barringerite (diiron phosphide) by RPBE -> spin moment of Fe 2.27 μB [experimental value: ordered moment 1.7 μB (single crystal, for Fe, 77 K, polarized neutron diffraction at liquid-nitrogen temperature)]
L10 titanium aluminide by AM05 -> bulk modulus 122 GPa [experimental value: TiAl (γ, P4/mmm): bulk modulus 110 GPa (298 K)]
TlAsSe2 (#14) by PBEsol -> lattice constant a 6.162 Å, lattice constant b 23.445 Å, lattice constant c 12.391 Å, cell angle β 109.67 degrees
LiInS2 (lithium indium sulfide) (#33) by r2SCAN+rVV10 -> formation energy -1.12 eV per atom
half-Heusler ErPdBi by RPBE -> volume 25.7 Å³ per atom
sillenite-type Bi12TiO20 by HSE06 -> elastic constant C33 117 GPa, elastic constant C44 18.1 GPa, elastic constant C66 18.1 GPa [experimental value: C44 24 GPa (295 K)]
rocksalt strontia (#225), on the r2SCAN structure by HLE17 -> theoretical least direct gap 4.49 eV [experimental value: smallest direct gap 5.79 eV (NaCl structure, 2 K, at X)]
MnAl2O4 spinel (Fd-3m) by LAK -> theoretical band gap 3.44 eV
NaBrO3 (sodium bromate) (#198) by r2SCAN0 -> volume 14.6 Å³ per atom [experimental value: volume 15.09 Å³/atom (diffraction)]
La3CuO2S3 (Pnma), on the r2SCAN structure by an optimally tuned hybrid with spin-orbit coupling -> theoretical band gap 2.22 eV
Ca4GdO(BO3)3 (Cm) by LAK -> lattice constant a 8.112 Å, lattice constant b 16.081 Å, lattice constant c 3.571 Å, cell angle β 101.32 degrees [experimental value: a = 8.105, b = 16.032, c = 3.56 Å (295 K, powder XRD, on the paper's own axes)]
tetragonal cesium superoxide by PBE+D3 -> volume 23.6 Å³ per atom [experimental value: volume 24.55 Å³/atom (diffraction)]
RbBiGeS4 (#14), on the r2SCAN+rVV10 structure by CAM-B3LYP -> theoretical least direct gap 5.32 eV
CrBr3 (chromium(III) bromide) (#148) by B3LYP (remark: it relaxed far from the starting structure) -> formation energy -1.11 eV per atom [experimental value: formation enthalpy -432.6 kJ/mol (298.15 K)]
C14 TiCr2 (P63/mmc) by LDA -> volume 12.6 Å³ per atom [experimental value: volume 14.05 Å³/atom (diffraction)]
CsGdCdSe3 (#63) by LDA -> volume 29.4 Å³ per atom [experimental value: volume 31.48 Å³/atom (153 K, diffraction)]